Calculated properties

DFT-r2SCAN predicts that NaLa2TaO6 (P21/c) (+3% uniaxial strain along [100]) has a theoretical band gap of 4.51 eV.
DFT-PBEsol gives BaRh2Sb2 (I4/mmm) a D(E) averaged from about 0.2 eV below to about 0.2 eV above E_F of 0.732 states/eV per atom, a Voigt–Reuss–Hill shear modulus of 27.67 GPa, a VRH Young's modulus of 73.08 GPa, a C11 of 111.7 GPa, a C12 of 47.74 GPa and a C13 of 58.87 GPa.
DFT-HSE06 predicts that VWNbRu (F-43m) (on the lattice of VWMoRu) (remark: doubtful) has a mean Fermi velocity ⟨v_F⟩ of 3.377 10⁵ m/s.
B3LYP gives MgZnO2 (P4/mmm) (-1.5% uniaxial strain along [110]) a theoretical band gap of 3.88 eV. Measurements on Mg0.5Zn0.5O (alloy) find a band gap of 4.5 eV (film).
revTPSS gives ZrSiNbN3 (P3m1) (remark: doubtful: it includes the strain energy of another functional's geometry) a formation energy from the elements of -0.94 eV atom⁻¹.
BEEF-vdW predicts that AuIn2AsTe2 (I-4m2) has a bulk modulus of 40 GPa.
DFT-r2SCAN predicts that YAuNi (Imma) has a formation energy from the elements of -0.51 eV atom⁻¹.
rev-vdW-DF2 gives Y4PAsBi2 (P2/m) a D(E) averaged from about 0.2 eV below to about 0.2 eV above E_F of 0.200 states/eV per atom.
DFT-HSE06 gives ZrTiGe2Sb2 (P4mm) a formation energy from the elements of -0.57 eV atom⁻¹.
DFT-PBEsol predicts that CsMgZn3As3 (Pmm2) has a lowest q = 0 optical phonon frequency ν_opt (minus sign if imaginary) of 33.33 cm^-1.
DD-r²SCANH predicts that LaInF6 (Fm-3m) has a theoretical lowest direct bandgap of 12.18 eV.
DFT-r2SCAN gives argutite (GeO2) (+2.4% uniaxial strain along [110]) a cell volume per atom of 9.5 Å3/atom. Experimentally, unstrained GeO2 (P42/mnm) has a volume of 9.21 Å³/atom (diffraction).
DFT-HSE06 predicts that ZrNiSi4 (R-3m) (remark: doubtful: it includes the strain energy of another functional's geometry) has a formation energy from the elements of -0.42 eV atom⁻¹.
LDA (VWN) gives Hf2WAl3 (R-3m) (+1.5% uniaxial strain along [0001]) a D(E) averaged from about 0.2 eV below to about 0.2 eV above E_F of 0.676 states/eV per atom.
DFT-r2SCAN predicts that Cd2SrAs2 (P-3m1) has a formation energy from the elements of -0.78 eV atom⁻¹.
DD-r²SCANH gives Sc3O4Br (P4/mmm) a theoretical band gap of 3.83 eV.
TM gives La4O (Pm-3m) a D(E) averaged from about 0.2 eV below to about 0.2 eV above E_F of 1.101 states/eV per atom.
DFT-PBEsol gives Ba4Mg (I4/m) a lowest q = 0 optical phonon frequency ν_opt (minus sign if imaginary) of 45.04 cm^-1.
DFT (LDA) predicts that TiGe2 (I4/mmm) (remark: without LO-TO splitting) has a maximum zone-center phonon frequency (no LO-TO splitting) of 205 cm^-1.
DD-r²SCANH gives AlAsO4 (Cmcm) (on the lattice of AlPO4) a theoretical band gap of 7.39 eV.
DFT-PBEsol predicts that K3LuBrCl5 (P1) has a theoretical lowest direct bandgap of 4.942 eV.
DFT-PBEsol predicts that SrLa2Cu (P4mm) has a lowest q = 0 optical phonon frequency ν_opt (minus sign if imaginary) of 53.67 cm^-1, a basal-plane resistivity due to electron-phonon scattering at 300 K of 83.19 μΩ cm, a ρ_ph(300 K) along c of 87.12 μΩ cm, an EPC constant λ of 0.856 and a mean free path l_e of conduction electrons at 300 K of 2.510 nm.
DFT-r2SCAN gives Zr2Nb2Zn (I4/mmm) a c-axis resistivity–mean free path product of 20.66 10⁻¹⁶ Ω m².
DFT-r2SCAN predicts that Pb4SSe2Te (P2/m) (+1.6% biaxial strain in the (001) plane) has a maximum first-shell S–neighbour separation r_max of 3.099 angstrom and an out-of-plane strain ε_⊥ for the (001) orientation of -1.663 %.